According to DFT (LDA), AuAlH$_4$ (No. 65) (remark: doubtful: it includes the strain energy of another functional's geometry) has a formation enthalpy of 0.14 eV per atom. At the optB88-vdW level, LiLu4ScS8 (F-43m) shows an electron effective mass m* of 0.58 m_0. According to DFT-PBE, Mg$_2$ZnO$_3$ (No. 187) ((0001)-plane biaxial strain: -0.5%) has an atomic volume of 11.4 Å³ per atom. According to DFT-r2SCAN, RbZnFeF$_6$ (No. 74) has a max. atomic spin moment m$_s$ of 4.270 μB. At the DFT-PBEsol level, Fe2PtNi (Pmmm) shows an atomic volume of 12.1 Å³ per atom. According to DFT-PBE, La2FeScO6 (R-3) (+1.5% uniaxial strain along [0001]) (remark: doubtful: the run may have ended in a false, metastable or unconverged electronic or spin state) has a calculated E$_g$ of 0.00 eV. According to MACE-MPA-0+D3(BJ) (machine-learned potential), InGa2AsSb2 (Cm) (+2.4% uniaxial strain along [100]) has an E(ε) − E(0) of 3.901 meV/atom and a uniaxial stress σ (positive in tension) of 1.811 GPa. According to optB88-vdW, a freestanding sheet of WMoSe$_4$ has an E$_{vac}$ − E$_{VBM}$ of 5.42 eV. In experiments on CoSi2 (Fm-3m) at ambient pressure, the volume is 12.87 Å³/atom (diffraction). At the LAK level, fluorite-type CoSi$_2$ (No. 225) (at 4.5 gigapascals) shows an atomic volume of 12.4 Å³ per atom. According to HSE03, KLaZrTiO$_6$ (No. 82) ((001)-plane biaxial strain: -1.5%) has a calculated E$_g$ of 4.00 eV. At the DFT (LDA) level, TiAl (No. 166) shows a DOS within ~0.2 eV of E$_F$ of 1.056 states/eV per atom. At the DFT-PBEsol level, CuAl3 (R-3m) (remark: doubtful) shows an average band velocity magnitude at E$_F$ of 10.16 10⁵ m/s. At the DFT (LDA) level, MoSiC2 (P3m1) (+1.5% uniaxial strain along [0001]) shows a DOS within ~0.2 eV of E$_F$ of 0.292 states/eV per atom, an average band velocity magnitude at E$_F$ of 3.747 10⁵ m/s, an E(ε) − E(0) of 2.908 meV/atom and a uniaxial stress σ (positive in tension) of 5.978 GPa. According to DFT-PBE, In$_2$BN$_3$ (No. 186) has an electron effective mass m* of 0.06 m_0. At the PBE+U level, Ba$_5$Co$_2$SbO$_{10}$ (No. 1) shows an atomic volume of 17.2 Å³ per atom. According to HSE06@PBE, Rb$_2$LiMoF$_6$ (No. 225) (in the unit cell of Cs$_2$LiMoF$_6$) has a max. atomic spin moment m$_s$ of 2.454 μB. According to SevenNet-0 (machine-learned potential), Sb$_2$Ti$_2$O$_7$ (No. 227) has an atomic volume of 12.3 Å³ per atom. At the DFT-PBEsol level, Zr$_2$CSi (No. 166) shows a ρ of 5.859 g/cm³, a mean nearest-neighbour (NN) spacing of 2.424 Å, a lattice parameter along the a axis of 3.306 Å, a lattice constant c of 19.99 Å and a Zr-site bond length averaged over the 3 nearest neighbours of 2.299 Å. At the rVV10 level, InScAl$_2$N$_4$ (No. 156) shows a harmonic average of the effective mass of holes over crystal directions of 0.822 m_0. According to DFT-PBE, FeAu$_3$ (No. 221) (remark: not the ground state; doubtful) has an average band velocity magnitude at E$_F$ of 2.174 10⁵ m/s. At the PET-OMat-S+D3(BJ) (machine-learned potential) level, Mg$_2$Zn$_2$S$_3$Se (No. 38) (+2% (100) biaxial strain, out-of-plane dimension fixed) shows an E(ε) − E(0) of 7.830 meV/atom and a mean in-plane stress (negative in compression) of 2.769 GPa. At the DFT-PBEsol level, In$_2$GaS$_3$ (No. 164) (remark: doubtful) shows a DOS within ~0.2 eV of E$_F$ of 0.365 states/eV per atom. At the rev-vdW-DF2 level, PbGe2SnTe5 (P3m1) (P3m1 order with 40% unlike pairs) shows a lattice parameter along the a axis of 4.269 Å, a lattice constant c of 17.29 Å, a ρ of 6.750 g/cm³ and a mean nearest-neighbour (NN) spacing of 2.971 Å. According to HSE06@PBE, Zn$_8$S$_7$Se (No. 6) has a calculated E$_g$ of 2.86 eV. At the optB88-vdW level, VMoSi (No. 189) (at 3 gigapascals) shows a DOS within ~0.2 eV of E$_F$ of 0.504 states/eV per atom. According to DFT-PBEsol, Cu2GaInO4 (P-3m1) has an incompressibility of 145 GPa. According to DFT-PBE, SiO$_2$ (No. 9) has a shortest bond length from O to its first coordination sphere of 1.617 Å and a longest O–neighbour distance in the first coordination sphere of 1.627 Å. Experiment gives unstrained ZnS (21R, R3m) a = 3.82, c = 65.52 Å (hexagonal axes). Experiment gives unstrained ZnS (wurtzite, P63mc) a density of 4.087 g/cm³ (298 K, artificial, 0.15% Fe total impurity). According to DFT-PBE, 18R-ZnS ((0001)-plane biaxial strain: +1.5%) has a lattice parameter along the a axis of 3.907 Å, a lattice constant c of 56.16 Å, a ρ of 3.923 g/cm³, a mean nearest-neighbour (NN) spacing of 2.363 Å, a shortest bond length from S to its first coordination sphere of 2.361 Å and a longest S–neighbour distance in the first coordination sphere of 2.381 Å. According to DFT (LDA), ZrSi$_2$O$_6$ (No. 21) has a calculated smallest valence-to-conduction band gap at the same k-point of 5.057 eV. According to PET-OMAD-S (machine-learned potential), Sn$_3$Ge$_3$Si$_2$ (No. 25) has an incompressibility of 56 GPa. According to PET-MAD-S 1.6 (machine-learned potential), In$_2$TeS (No. 46) ((001)-plane biaxial strain: +2.4%) has an atomic volume of 31.0 Å³ per atom. At the PET-MAD-S 1.6 (machine-learned potential) level, Ta$_4$CN (No. 147) shows a modulus of rigidity (Hill average) of 128.8 GPa, a Young's modulus E in the Hill approximation of 330.1 GPa, an energy relative to the P312 ordering of -11.91 meV/atom, an isotropic Poisson ratio (VRH) of 0.281, a longitudinal wave velocity of the polycrystalline aggregate of 5.255 km s⁻¹ and a polycrystalline shear wave velocity of 2.899 km s⁻¹.